Calculated properties

When β-Si3N4 (relaxed from P63) is calculated with LDA, the calculated minimum direct band gap is 4.396 eV. In experiments on Si3N4 (cubic spinel, Fd-3m), the band gap is 4.8 eV (powder, soft X-ray absorption and emission spectroscopy).
When strontium lead zirconium oxide (Sr2PbZrO6) (space group #123) is calculated with HSE06@PBE, the calculated minimum direct band gap is 2.792 eV.